Computed values

| Formula | Symmetry | Case | Method | Remark | Result | measured |
|---|---|---|---|---|---|---|
| tetragonal YCo<sub>2</sub>Si<sub>2</sub> | I4/mmm | - | r²SCAN | - | lattice constant a 3.852 Å; lattice constant c 9.728 Å; density 6.050 g/cm³; mean distance to the nearest neighbour 2.404 Å; shortest distance between two atoms 2.254 Å | a = 3.888, c = 9.734 Å (powder, X-ray diffraction) |
| SnN2 | Pa-3 | - | r²SCAN | - | lattice constant a 5.087 Å | a = 5.068 Å |
| trigonal Zr<sub>6</sub>Bi<sub>2</sub>As | P31m | yttrium at the zirconium position (Y<sub>Zr</sub>) (11-fold site), 1 in 18 | r²SCAN | - | lattice constant a 7.742 Å; lattice constant c 3.950 Å; mean distance from the doped site to its 11 nearest neighbours 3.261 Å; change in volume per atom 1.097 % | - |
| tetragonal Ti<sub>5</sub>Pd | P4/mmm | - | r²SCAN | - | lattice constant a 2.918 Å; lattice constant c 11.77 Å | - |
| Heusler ScPd<sub>2</sub>Sn | Fm-3m | - | r²SCAN | - | lattice constant a 6.540 Å | a = 6.509 Å (powder X-ray diffraction) |
| orthorhombic Co<sub>2</sub>NiCuAl<sub>4</sub> | Amm2 | - | r²SCAN | - | lattice constant a 4.080 Å; lattice constant b 5.624 Å; lattice constant c 8.210 Å | - |
| rhombohedral ordered CdS<sub>0.75</sub>Se<sub>0.25</sub> | R3m | - | r²SCAN | - | lattice constant a 4.199 Å; lattice constant c 82.39 Å | - |
| nine-layer rhombohedral barium ruthenate | - | arsenic at the oxygen position (As<sub>O</sub>) (site 1 of 2), 1 in 18 | PBEsol | - | lattice constant a 5.772 Å; lattice constant c 22.06 Å; mean distance from the doped site to its 2 nearest neighbours 2.291 Å; change in volume per atom 6.015 % | - |
| rhombohedral Ni<sub>5</sub>O<sub>8</sub> | R-3m | - | r²SCAN | - | lattice constant a 5.652 Å; lattice constant c 14.38 Å | - |
| orthorhombic Pb<sub>4</sub>SnS<sub>3</sub>Se<sub>2</sub> | Imm2 | bismuth at the lead position (Bi<sub>Pb</sub>) (site 4 of 4), 1 in 12 | r²SCAN | - | lattice constant a 4.276 Å; lattice constant b 6.042 Å; lattice constant c 21.21 Å; mean distance from the doped site to its 6 nearest neighbours 2.948 Å; change in volume per atom -0.010 % | - |
| monoclinic K<sub>2</sub>Hg<sub>2</sub>SO<sub>3</sub>Cl<sub>4</sub> | P2<sub>1</sub>/m | - | HSE06 | - | lattice constant a 9.762 Å; lattice constant b 6.088 Å; lattice constant c 10.36 Å | a = 9.532, b = 5.959, c = 10.176 Å (on the paper's own axes) |
| hexagonal GdPdCd | P-62m | - | PBEsol | doubtful: the k-mesh, or the interpolation on it, may be too coarse | lattice constant a 7.559 Å; lattice constant c 3.867 Å | a = 7.582, c = 3.918 Å (diffraction) |
| cubic Co<sub>23</sub>B<sub>6</sub> | Fm-3m | copper at the cobalt position (Cu<sub>Co</sub>) (next to 12 Co), 1 in 23 | PBEsol | - | lattice constant a 10.29 Å; mean distance from the doped site to its 12 nearest neighbours 2.474 Å; change in volume per atom 0.254 % | - |
| monoclinic Ta<sub>2</sub>W<sub>2</sub>C<sub>3</sub>Si | C2/m | - | PBEsol | - | lattice constant a 11.29 Å; lattice constant b 3.070 Å; lattice constant c 5.643 Å; density 13.59 g/cm³; mean distance to the nearest neighbour 2.206 Å; β of the conventional cell 97.48 ° | - |
| Heusler MgNi<sub>2</sub>In | - | - | r²SCAN | - | lattice constant a 6.118 Å | a = 6.167 Å (Cu2MnAl type) |
| Ba2WO5 | Pnma | Te substituting for W, 1 in 4 | HSE06 | - | lattice constant a 7.455 Å; lattice constant b 5.742 Å; lattice constant c 11.52 Å; mean distance from the doped site to its 6 nearest neighbours 1.934 Å; change in volume per atom 0.415 % | - |
| rhombohedral BSiPN<sub>4</sub> | R3 | - | r²SCAN | - | lattice constant a 4.579 Å; lattice constant c 13.55 Å | - |
| triclinic InPS<sub>2</sub>Se<sub>2</sub> | P1 | tin at the indium position (Sn<sub>In</sub>), 1 in 6 | r²SCAN | - | lattice constant a 6.023 Å; lattice constant b 5.919 Å; lattice constant c 6.140 Å; mean distance from the doped site to its 4 nearest neighbours 2.686 Å; change in volume per atom 0.914 % | - |
| cubic CrMn<sub>2</sub>Co | Fm-3m | iron at the cobalt position (Fe<sub>Co</sub>), 1 in 8 | r²SCAN | doubtful | lattice constant a 5.870 Å; mean distance from the doped site to its 8 nearest neighbours 2.533 Å; change in volume per atom -0.506 % | - |
| orthorhombic BaCu<sub>3</sub>InS<sub>4</sub> | Ama2 | bismuth at the sulfur position (Bi<sub>S</sub>) (site 1 of 3), 1 in 16 | r²SCAN | - | lattice constant a 10.64 Å; lattice constant b 10.97 Å; lattice constant c 6.747 Å; change in volume per atom 3.717 % | - |
| HfZr2B6 | P6/mmm | Ti substituting for Zr, 1 in 12 | r²SCAN | - | lattice constant a 5.457 Å; lattice constant c 3.511 Å; mean distance from the doped site to its 12 nearest neighbours 2.500 Å; change in volume per atom -0.861 % | - |
| pyrochlore gadolinium iridate | - | - | PBEsol | - | lattice constant a 10.19 Å | - |
| NbRu2Al | Fm-3m | Ir substituting for Ru, 1 in 16 | r²SCAN | - | lattice constant a 6.156 Å; mean distance from the doped site to its 8 nearest neighbours 2.683 Å; change in volume per atom 0.027 % | - |
| tetragonal Ba<sub>2</sub>Ta<sub>5</sub>O<sub>9</sub> | P4/mmm | sulfur at the oxygen position (S<sub>O</sub>) (site 1 of 4), 1 in 18 | r²SCAN | - | lattice constant a 4.255 Å; lattice constant c 12.12 Å; mean distance from the doped site to its 4 nearest neighbours 2.272 Å; change in volume per atom 3.014 % | - |
| tetragonal MgAg<sub>2</sub>SnS<sub>4</sub> | P-42m | selenium at the sulfur position (Se<sub>S</sub>), 1 in 16 | HSE06 | - | lattice constant a 5.678 Å; lattice constant c 6.021 Å; mean distance from the doped site to its 4 nearest neighbours 2.612 Å; change in volume per atom 0.831 % | - |
| CsCl-type RhIn | Pm-3m | - | r²SCAN | - | lattice constant a 3.210 Å | a = 3.2 Å (CsCl type (B2)) |
| rhombohedral gallium(II) sulfide | R-3m | silicon at the sulfur position (Si<sub>S</sub>), 1 in 14 | r2SCAN+rVV10 | - | lattice constant a 3.635 Å; lattice constant c 22.76 Å; mean distance from the doped site to its 3 nearest neighbours 2.325 Å; change in volume per atom 0.445 % | - |
| hexagonal MgRu<sub>6</sub>As<sub>4</sub> | P-6m2 | platinum at the ruthenium position (Pt<sub>Ru</sub>) (4-fold site), 1 in 18 | r²SCAN | - | lattice constant a 7.219 Å; lattice constant c 3.690 Å; mean distance from the doped site to its 4 nearest neighbours 2.541 Å; change in volume per atom 0.521 % | - |
| In3SbTe6 | P21/m | Sn substituting for Sb, 1 in 4 | r2SCAN+D3(BJ) | - | lattice constant a 12.36 Å; lattice constant b 4.241 Å; lattice constant c 13.97 Å; mean distance from the doped site to its 5 nearest neighbours 3.151 Å; change in volume per atom -0.316 % | - |
| tetragonal ordered Ba<sub>0.5</sub>Ca<sub>0.5</sub>IrN | P-4m2 | - | r²SCAN | - | lattice constant a 3.751 Å; lattice constant c 7.896 Å | - |
| Ge2Se3 | R-3m | Sb substituting for Se (6-fold site), 1 in 21 | r2SCAN+rVV10 | - | lattice constant a 3.722 Å; lattice constant c 28.10 Å; mean distance from the doped site to its 6 nearest neighbours 2.829 Å; change in volume per atom 1.483 % | - |
| trigonal palladium silicide | P31m | arsenic at the silicon position (As<sub>Si</sub>) (site 2 of 2), 1 in 9 | r²SCAN | - | lattice constant a 6.499 Å; lattice constant c 3.511 Å; mean distance from the doped site to its 9 nearest neighbours 2.663 Å; change in volume per atom 1.094 % | - |